DFT results

tetragonal CoCeSb$_{2}$ [P4/nmm, #129], spins up-up-down-down; LDA; largest single-site spin moment (m$_{max}$) 0.590 μB; energy relative to the state initialized with parallel spins 45.07 meV per Co atom
tetragonal C$_{4}$H$_{12}$I$_{2}$CuN$_{20}$ [P4nc, #104]; PBEsol+D3(BJ); largest single-site spin moment (m$_{max}$) 0.584 μB
UPt [Cmcm], +3.6% biaxial strain in the (001) plane; PBEsol+SOC (remark: doubtful: a label or description may not fit the structure that was computed); largest single-site spin moment (m$_{max}$) 0.667 μB
Cr2GaN [R-3m]; HSE06; largest single-site spin moment (m$_{max}$) 2.988 μB; vs lab value: Cr2GaN (P63/mmc): ordered moment 1.56 μB (for Cr, 6 K, neutron powder diffraction)
cubic lanthanum cobaltite; PBEsol+SOC (remark: doubtful); largest single-site spin moment (m$_{max}$) 1.404 μB
tetragonal MnRb$_{3}$O$_{4}$ [I-42m, #121]; PBEsol+U; largest single-site spin moment (m$_{max}$) 1.892 μB
Rb3ErV2O8 [P-3m1]; PBEsol+SOC (remark: not the ground state); largest single-site spin moment (m$_{max}$) 2.738 μB; largest single-atom μ$_{orb}$ (magnitude) 3.201 μB
rhombohedral AlCuF$_{6}$ [R-3, #148]; PBEsol; largest single-site spin moment (m$_{max}$) 1.097 μB
monoclinic V$_{2}$MnS$_{2}$Se$_{2}$ [C2/m, #12], spins up-up-down; HSE12s; largest single-site spin moment (m$_{max}$) 4.253 μB
hexagonal GdCsO$_{2}$ [P6$_{3}$/mmc, #194], +4.5% biaxial strain in the (0001) plane; HSE06; largest single-site spin moment (m$_{max}$) 6.847 μB
rhombohedral TmCsO$_{2}$ [R-3m, #166], on the lattice of RbTmO2; HSEsol; largest single-site spin moment (m$_{max}$) 1.939 μB
tetragonal Fe$_{2}$Y$_{2}$O$_{5}$ [P4$_{2}$/m, #84]; HSE06; largest single-site spin moment (m$_{max}$) 1.942 μB
VSnO4 [Pmc21]; HSE06; largest single-site spin moment (m$_{max}$) 0.870 μB
Cu4P2O9 [Pnma], on the lattice of Ni4P2O9; r²SCAN; largest single-site spin moment (m$_{max}$) 0.732 μB
orthorhombic Au$_{2}$V [Cmcm, #63], +1.2% biaxial strain in the (010) plane; r²SCAN (remark: doubtful: the result may have an error that comes from the set-up or the analysis); largest single-site spin moment (m$_{max}$) 2.314 μB
U3ReO12 [Im-3m], +1.5% biaxial strain in the (110) plane; LDA+U; largest single-site spin moment (m$_{max}$) 0.810 μB
trigonal Mn$_{7}$MgS$_{4}$Se$_{4}$ [P3m1, #156], on the lattice of MgZn7S4Se4; r²SCAN; largest single-site spin moment (m$_{max}$) 4.441 μB
trirutile copper(II) tantalate; HSE06; largest single-site spin moment (m$_{max}$) 0.784 μB
Ca2CrNbO6 [C2/m]; PBEsol; largest single-site spin moment (m$_{max}$) 2.529 μB
rhombohedral MoPF$_{6}$ [R-3, #148]; PBEsol; largest single-site spin moment (m$_{max}$) 2.448 μB; median optical transition energy 5.910 eV
orthorhombic Co$_{5}$IrSc$_{6}$ [Cmmm, #65], +4.5% uniaxial strain along [001]; PBEsol (remark: doubtful); largest single-site spin moment (m$_{max}$) 0.301 μB; elastic strain energy 10.46 meV/atom
OsCl4 [Cmmm], -1% biaxial strain in the (001) plane; r²SCAN+D3(BJ); largest single-site spin moment (m$_{max}$) 1.421 μB; elastic strain energy 0.948 meV/atom; mean in-plane normal stress in the tension-positive convention -0.395 GPa
orthorhombic MnCu$_{2}$GeSe$_{4}$ [Pmn2$_{1}$, #31]; r²SCAN; largest single-site spin moment (m$_{max}$) 4.352 μB
monoclinic CuZnGa$_{2}$In$_{2}$O$_{8}$ [Pm, #6]; MS0; largest single-site spin moment (m$_{max}$) 0.728 μB
tetragonal GaV$_{2}$S$_{4}$ [I4$_{1}$/amd, #141], -2% uniaxial strain along [110]; HSE06; largest single-site spin moment (m$_{max}$) 2.063 μB
C14H24CoN2O15P4 [C2/c]; HSE06 (remark: doubtful: the run may have ended in a false, metastable or unconverged electronic or spin state); largest single-site spin moment (m$_{max}$) 0.918 μB
defect chalcopyrite manganese gallium selenide; N12; largest single-site spin moment (m$_{max}$) 4.084 μB; median optical transition energy 4.513 eV; vs lab value: ordered moment 4.8 μB (for Mn, neutron powder diffraction at 4.2 and 3 K)
cubic FePb$_{2}$SbO$_{6}$ [Fm-3m, #225]; PBEsol (remark: not the ground state); largest single-site spin moment (m$_{max}$) 3.955 μB
orthorhombic VBa$_{2}$O$_{3}$H [Immm, #71]; r²SCAN+rVV10; largest single-site spin moment (m$_{max}$) 1.476 μB
tetragonal V$_{5}$Te$_{4}$ [I4/m, #87]; HSE06 (remark: doubtful); largest single-site spin moment (m$_{max}$) 2.544 μB
orthorhombic chromium diarsenide [Pnn2, #34], at 7.5 GPa; PBEsol; largest single-site spin moment (m$_{max}$) 1.887 μB
Ag2FeSiS4 [Pc], spins up-down-up-down; r²SCAN; largest single-site spin moment (m$_{max}$) 3.305 μB; total energy with respect to the ferromagnetically initialised state -6.303 meV per Fe atom